Simulation summary

Crystal & Symmetry & Theory & Mean atomic volume [Å³ per atom] & experiment \\
\hline
FeMnRh2 & Fm-3m, no. 225 & r²SCAN & 13.8 & - \\
K2O6OsTa & Imma, no. 74 & r2SCAN+rVV10 & 14.3 & - \\
Cu3TeS3Cl & R3m & r2SCAN+rVV10 & 19.6 & volume 20.34 Å³/atom (293 K, diffraction) \\
CaLu2O4 & Cmcm, no. 63 & HSE & 13.4 & CaLu2O4 (Pnma): volume 13.29 Å³/atom (diffraction) \\
Cl5IO & Cm, no. 8 & r2SCAN+D4 & 33.5 & - \\
Co4HfTa & F-43m, no. 216 & r²SCAN & 13.2 & - \\
CrO4RhSr & P21/m, no. 11 & r2SCAN+U & 13.0 & - \\
zircon-type LuO4P & I41/amd, no. 141 & HSE & 11.6 & volume 11.45 Å³/atom (diffraction) \\
Ru9Ta5Ti4 & P-3m1, no. 164 & GGA-PBE & 15.4 & - \\
Ga5RuU & P4/mmm, no. 123 & r²SCAN & 18.1 & - \\
KMoO6Ta & R3, no. 146 & r²SCAN & 16.8 & - \\
BC3Li2N3 & Pmmn, no. 59 & r²SCAN & 14.6 & - \\
CuO3Ta & R-3c, no. 167 & r2SCAN+rVV10 & 10.9 & - \\
Hf2TeO6 & Aea2 & r²SCAN & 12.4 & - \\
AgBiSe2 & P63mc, no. 186 & r2SCAN+rVV10 & 24.6 & AgBiSe2 (R-3m): volume 24.77 Å³/atom (diffraction) \\
Tl3LaTe3 & R3c & r2SCAN+rVV10 & 35.2 & - \\
Cl5LiSn2 & P1, no. 1 & HSEsol & 26.1 & - \\
KScV3O5 & Pm & r2SCAN+U & 11.5 & - \\
BaO3Ti & P41, no. 76 & r²SCAN & 13.0 & BaO3Ti (R3m): volume 12.84 Å³/atom (diffraction) \\
Br4GeLi2 & P4/mmm, no. 123 & r2SCAN+rVV10 & 23.9 & - \\
Ba3Ge2O7 & C2, no. 5 & r²SCAN & 16.9 & - \\
CuPt2Zr & Pmmn, no. 59 & r²SCAN & 15.7 & - \\
L21 Fe2GaTi & - & GGA-PBE & 12.4 & volume 12.54 Å³/atom (diffraction) \\
Cl2FMo & C2/m, no. 12 & r2SCAN+rVV10 & 20.2 & - \\